LiCoN (Pmn2$_1$), +1.5% biaxial strain in the (010) plane / DFT-r2SCAN / volume per atom: 9.5 A^3/atom
Ga2TeS (P-3m1), P-3m1 order with 17% unlike pairs / rev-vdW-DF2 / volume per atom: 26.2 A^3/atom
NbSeS (P$\bar{3}$m1), P-3m1 order with 25% unlike pairs / rev-vdW-DF2 / volume per atom: 20.3 A^3/atom
TaSiGe (P3$_1$12) / rev-vdW-DF2 / volume per atom: 15.5 A^3/atom
Ta$_5$Ag (C2/m) / PET-OMAD-S (machine-learned potential) / volume per atom: 17.6 A^3/atom
CeSi (Pnma) / SevenNet-l3i5 (machine-learned potential) / volume per atom: 23.2 A^3/atom; vs experimental value: volume 24.42 Å³/atom (diffraction)
Zn$_2$In$_2$S$_5$ (R3m) / rev-vdW-DF2 / volume per atom: 22.2 A^3/atom; vs experimental value: volume 22.00 Å³/atom (diffraction)
CdAg$_3$ (Pm$\bar{3}$m) / DFT-r2SCAN / volume per atom: 18.0 A^3/atom
Cs$_2$PtBi$_2$ (Cmcm) / DFT-HSE06 / volume per atom: 42.6 A^3/atom
MgScAl$_6$ (P4/mmm), +1% biaxial strain in the (001) plane / revTPSS / volume per atom: 17.4 A^3/atom
Pd$_3$Ge (I4/mcm), at 9 GPa / DFT-PBEsol / volume per atom: 13.9 A^3/atom
CdBe$_7$S$_5$Se$_3$ (P3m1) / SevenNet-0 (machine-learned potential) / volume per atom: 16.7 A^3/atom
B$_4$NP$_2$As (P3m1) / GFN1-xTB (tight binding) / volume per atom: 10.8 A^3/atom
RbAg$_2$AuS$_2$ (C2/c) / DFT-r2SCAN / volume per atom: 28.4 A^3/atom
La$_2$Cu$_6$Al (P$\bar{3}$m1) / DFT-PBEsol / volume per atom: 16.9 A^3/atom
Ca$_2$Ir$_4$ZnPb$_3$ (P$\bar{4}$m2) / DFT-r2SCAN / volume per atom: 21.5 A^3/atom
ordered CdSe$_{0.8}$Te$_{0.2}$ (R3m) / Stillinger-Weber (force field) / volume per atom: 28.9 A^3/atom
CoNi$_2$Zn (P4/mmm) / DFT-r2SCAN / volume per atom: 11.1 A^3/atom
ordered MoS$_{0.5}$Se$_{1.5}$ (Cm) / vdW-DF2 / volume per atom: 23.3 A^3/atom
LaAlP$_2$O$_6$ (R$\bar{3}$m), at 5 GPa / MACE-MPA-0+D3(BJ) (machine-learned potential) / volume per atom: 11.2 A^3/atom
LuFe4Zn8 (Fmm2) / DFT-PBE / volume per atom: 14.6 A^3/atom
Ga4AlAsP4 (Imm2) / PET-OMat-S (machine-learned potential) / volume per atom: 21.4 A^3/atom
MnRu$_2$Sb (Fm$\bar{3}$m) / OFR2 / volume per atom: 14.7 A^3/atom
RbUO$_3$Cl (P2$_1$/m), +1% uniaxial strain along [100] / PBEsol+SOC / volume per atom: 20.8 A^3/atom; vs experimental value: unstrained RbUO3Cl (P21/m): volume 20.88 Å³/atom (296 K, diffraction)